When CaCd2PdPt in Cmcm (in the CaMg2PdPt lattice) is calculated with PET-MAD-S 1.6 (machine-learned potential) (remark: without LO-TO splitting), the highest Γ-point phonon frequency is 238 cm^-1.
When InCl in Cmcm is calculated with HSE06@PBE, the computed bandgap is 1.43 eV.
When HfVGa in Imma is calculated with LDA, the computed bandgap is 0.00 eV.
Experiment gives ZnMoO4 (P2/c) a band gap of 3.22 eV (wolframite). We ran LDA on wolframite-type ZnMoO4 and found that its computed lowest direct band-gap energy E_dir is 2.067 eV.
We ran TM on NbTa2C3 in C2/m and found that its average volume per atom is 11.1 A^3/atom.
When SiSn in Fmmm (-0.8% biaxial strain in the (010) plane) is calculated with HSE06, the computed bandgap is 0.00 eV.
When InGa5PAs5 in P3m1 is calculated with r2SCAN, the average volume per atom is 23.2 A^3/atom.
We ran PET-OMat-S (machine-learned potential) on Mn2AlPb in I4mm and found that its shear modulus (VRH average) is 46.24 GPa, its Hill-averaged Young's modulus is 105.1 GPa, its elastic constant C11 is 134.6 GPa, its elastic constant C12 is 13.37 GPa, its elastic constant C13 is 2.55 GPa and its elastic constant C33 is 128.7 GPa.
When RbIF2 in P63/mmc is calculated with vdW-DF3-opt1, the formation enthalpy is -2.10 eV atom⁻¹.
We ran HSE06+BSE on Li2CaO2 in P-3m1 and found that its binding energy E_bind of the lowest momentum-direct exciton is 0.716 eV, its optical gap (lowest bright exciton) is 5.937 eV and its BSE refractive index at 589 nm is 1.913.
We ran HSE06 on AgAuSn in F-43m and found that its elastic constant C44 is 10.63 GPa, its VRH Poisson's ratio is 0.452, its speed of sound (longitudinal, polycrystalline) is 2.911 km s⁻¹, its shear sound speed (polycrystalline) is 0.865 km s⁻¹ and its Debye temperature from elastic wave velocities is 104.0 K.
We ran HSE06 on ZrCuAg2 in I4/mmm and found that its average volume per atom is 17.4 A^3/atom.
Experiment gives NiSi (Pnma) a volume of 12.10 Å³/atom (diffraction). We ran SevenNet-l3i5 (machine-learned potential) on NiSi in P4/nmm and found that its average volume per atom is 11.7 A^3/atom.
When Cs4BeAs2 in R-3m is calculated with DD-RSH-CAM, the computed bandgap is 2.09 eV.
When ordered Ba0.5Sr0.5Ga2S2Se2 in C222 (at 4 gigapascals) is calculated with HSE06, the cell parameter along the b axis is 10.59 Å, the c-axis lattice parameter is 10.58 Å and the ρ_calc is 4.634 g/cm^3.
When ordered Mg0.25Cd0.75S0.5Se0.5 in R3m is calculated with r2SCAN+SOC, the average electron effective mass is 0.23 m_0.
When TiSnS3Te in P3m1 is calculated with rVV10, the near-Fermi-level density of states (DOS, window half-width ≈ 0.2 eV) is 0.628 states/eV per atom.
We ran LDA on ordered Zr0.5Ti0.5V2Mo3 in C2/m (remark: doubtful: it includes the strain energy of another functional's geometry) and found that its TiV2Mo3–ZrV2Mo3 mixing energy (Cmmm endmembers as reference) is 5.635 meV per atom.
We ran HSE06 on Ga2AlAs3 in P3m1 (at 4 gigapascals) and found that its computed lowest direct band-gap energy E_dir is 2.037 eV.
When Hf2GePtS8 in C2/m is calculated with PBEsol, the B0 is 45 GPa.
When HfPt3S8 in P-3m1 is calculated with rVV10, the average volume per atom is 20.1 A^3/atom.
When ordered Mg0.5Cd0.5S0.5Se0.5 in R3m (-2.25% (0001) biaxial strain, out-of-plane dimension fixed) is calculated with r2SCAN, the strain energy Es is 11.29 meV per atom and the average in-plane stress (σxx + σyy)/2 (tensile > 0) is -3.095 GPa.
When SrMg2Lu in P4/mmm is calculated with PBEsol, the average volume per atom is 29.6 A^3/atom.
We ran rVV10 on WOBr3 in C2/m (ε_[100] = +2%, uniaxial) and found that its average volume per atom is 25.6 A^3/atom.
When PtAu3 in C2/m (biaxial ε∥ = -2.4%, (001) plane) is calculated with LDA, the computed bandgap is 0.00 eV.
When ordered Sn0.6Si0.4 in I41/amd is calculated with r2SCAN, the average volume per atom is 28.6 A^3/atom.
When NaSr2LaSe4 in P2/m (in the NaSr2LaS4 lattice) is calculated with RS-DDH+SOC, the computed lowest direct band-gap energy E_dir is 2.257 eV.
We ran BEEF-vdW on Ru2Al3 in I4/mmm and found that its near-Fermi-level density of states (DOS, window half-width ≈ 0.2 eV) is 0.262 states/eV per atom, its orientationally averaged unscreened plasma frequency is 4.184 eV, its ħω_p,ab is 4.703 eV, its intraband plasma frequency ωp (E ∥ c) is 2.876 eV, its product of resistivity and electron mean free path, averaged over directions is 17.24 10⁻¹⁶ Ω m² and its basal-plane ρλ is 13.99 10⁻¹⁶ Ω m².
When Cd4Zn2Se2Te3S in P1 (biaxial ε∥ = -1%, (100) plane) is calculated with r2SCAN, the minimum optical phonon frequency ω_min at the Γ point (imaginary modes negative) is 34.96 cm^-1.
We ran HSE06 on ordered Sc0.5Ga0.25Al0.25N in P4mm and found that its minimum optical phonon frequency ω_min at the Γ point (imaginary modes negative) is -40.30 cm^-1.
When Cs2PbBr4 in C2/m (biaxial ε∥ = +1%, (010) plane) is calculated with PBEsol, the εs is 11.8.
We ran MVS on SrAgIn in Imm2 and found that its near-Fermi-level density of states (DOS, window half-width ≈ 0.2 eV) is 0.475 states/eV per atom.